Computed values

MgAl2O4 [Imma] was studied in HSE06, where its theoretical band gap equals 6.6 eV.
Within AM05, TaW4N5 [Amm2] is found to have a theoretical band gap of 0.0 eV.
Within HSE06, half-Heusler TaIrGe (-1% (110) biaxial strain) is found to have a theoretical band gap of 1.6 eV. In the lab, unstrained TaIrGe (cubic half-Heusler (LiAlSi-type), F-43m) shows a band gap of 1.64 eV (ceramic, 300 K, UV-vis diffuse reflectance).
Within HSE06, Rb2SeBr4 [I4/mmm] (-1% (110) biaxial strain) is found to have a theoretical band gap of 2.9 eV.
Within HSE06, Co3CuAl2 [P4mm] (+1.5% biaxial strain in the (001) plane) is found to have a theoretical band gap of 0.0 eV.
ordered In2CS0.5Se0.5 [I-4] was studied in LDA, where its theoretical band gap equals 0.6 eV.
Within HSE06, TaSTe [F-43m] is found to have a theoretical band gap of 0.0 eV.
In2Ga5P3Bi4 [R3m] (on the lattice of In2Ga5P3Sb4) was studied in HISS, where its theoretical band gap equals 0.0 eV.